We ran MACE-MPA-0 (machine-learned potential) on Mg2GaIn3O8 [R-3m] (remark: without LO-TO splitting) and found that its highest phonon wavenumber at q = 0 (without LO–TO splitting) is 594 cm^-1.
When monoclinic ordered Zr0.25Ti0.75O2 [Cm, #8] (+3% (010) biaxial strain) is calculated with rigid-ion Morse (force field), the volume per atom is 13 Å3/atom.
We ran SevenNet-l3i5 (machine-learned potential) on tetragonal Ba2PbSnO6 [P4/mmm, #123] and found that its lowest zone-centre optic mode frequency (negative when imaginary) is 70.47 cm^-1.
When hexagonal Rb4CuPBr3 [P-6m2, #187] is calculated with MACE-MPA-0 (machine-learned potential), the volume per atom is 42 Å3/atom.
When monoclinic PdNiGe2 [P21/m, #11] (cell parameters taken from PdNiSi2) is calculated with LDA, the DOS within ~0.2 eV of EF is 0.296 states/eV per atom.
We ran PBEsol on trigonal B3NAsSb [P3m1, #156] and found that its E_form is 0.5 eV per atom.
When HfWO5 [Pm] (+2.4% shear strain between [010] and [001]) is calculated with HSE06@PBE, the computed lowest direct bandgap is 3.495 eV.
We ran PET-OMat-S (machine-learned potential) on MgZnTe2 [Cm] (Cm order with 54% unlike pairs) and found that its E_form is -0.7 eV per atom.
We ran PBE+D3(BJ) on monoclinic HfSn3S8 [P2/m, #10] and found that its minimum first-shell distance around Sn is 2.564 angstrom and its longest Sn–neighbour distance in the first coordination sphere is 2.622 angstrom.
We ran PBE on BaSrTi2O6 [Pm] (-1.2% biaxial strain in the (001) plane) and found that its volume per atom is 13 Å3/atom.
When Au3Ag3Sn2 [Pmm2] (at 2.5 GPa) is calculated with PBEsol, the volume per atom is 18 Å3/atom.
We ran r2SCAN on cubic Ni2CuIn [F-43m, #216] and found that its ρ is 9.428 g/cm3, its mean NN distance is 2.567 angstrom, its unit-cell parameter a is 5.928 angstrom and its mean distance d_avg of the 8 nearest atoms from the In site is 2.567 angstrom.
When trigonal ordered InSe0.5S0.5 [P3m1, #156] is calculated with PBE+D3(BJ), the E_form is -0.5 eV per atom.
When monoclinic Ti4W3IrSi8 [Pm, #6] (+2% [010] uniaxial strain) is calculated with r2SCAN, the volume per atom is 14 Å3/atom.
When rhombohedral manganous oxide [R-3m, #166] (-2% [11-20] uniaxial strain) is calculated with PBEsol, the volume per atom is 10 Å3/atom. In the lab, unstrained MnO (Fm-3m) shows a volume of 10.97 Å³/atom (diffraction).
When CuPt-ordered In0.5Ga0.5Sb (-2.4% (0001) biaxial strain) is calculated with PBE, the volume per atom is 32 Å3/atom.